Computed values

[GGA-PBEsol] Nb2AlC MAX phase in #194: bulk resistivity at room temperature = 16.3 μΩ cm; vs experiment: resistivity = 39 μΩ cm (295 K)